trigonal Ag-Au-Cu-In compound AgAuCu3In (P3m1)
functional: HISS
computed band gap E_g: 0.00 eV

tetragonal Ir-Cu-Al compound Ir5CuAl4 (P4/mmm), (001)-plane biaxial strain: -1.5%, cell clamped out of plane
functional: optB88-vdW
computed band gap E_g: 0.00 eV

rhombohedral B6 Ba2 Ca1 O12 (R-3)
functional: HSE06
computed band gap E_g: 6.74 eV
experiment: optical gap = 6.97 eV (single crystal, UV transmission cutoff)

epsilon-dititanium nitride (P42/mnm), -1.2% equibiaxial strain in (100)
functional: HSE06
computed band gap E_g: 0.00 eV

H4Hg2P2BrCl (Pmm2)
functional: DD-r2SCANH
computed band gap E_g: 4.37 eV

tetragonal Cs2KYBr6 (cesium potassium yttrium bromide) (P4/mmm), P4/mmm configuration, 67% heteroatomic pairs
functional: PBE0
computed band gap E_g: 5.50 eV

ZrNi2Si2 (I4/mmm), -2% biaxial strain in the (100) plane
functional: HSE12
computed band gap E_g: 0.00 eV

TiAuB (P-3m1)
functional: HSE06
computed band gap E_g: 0.00 eV

monoclinic bismuth tantalate (P2/c), in the InTaO4 lattice
functional: HSE06
computed band gap E_g: 3.55 eV
experiment: unstrained BiTaO4 (phase not stated): band gap = 2.7 eV

tetragonal ZrSnS4 (zirconium tin sulfide) (P-4m2), under uniaxial strain of -2% in the [001] direction
functional: SCAN0
computed band gap E_g: 2.74 eV

tetragonal Zr-Ti-Mg compound Zr4TiMg5 (P4/mmm), +2% equibiaxial strain in (001)
functional: r²SCAN
computed band gap E_g: 0.00 eV

Nb2Re2S7Te (Pm), +1.5% uniaxial strain along [010], other dimensions held
functional: HISS
computed band gap E_g: 1.07 eV

WMo15 (Pm-3m)
functional: r2SCAN+SOC
computed band gap E_g: 0.00 eV

C5H6N2O5 (P-1), at 6 GPa
functional: evGW0@r2SCAN
computed band gap E_g: 4.79 eV

InGaTa2O8 (Cm)
functional: r²SCAN
computed band gap E_g: 4.53 eV

tetragonal Mn-Co-Pt-Ni compound Mn4CoPtNi4 (P4/m)
functional: v2-sregTM
remark: not the ground state
computed band gap E_g: 0.00 eV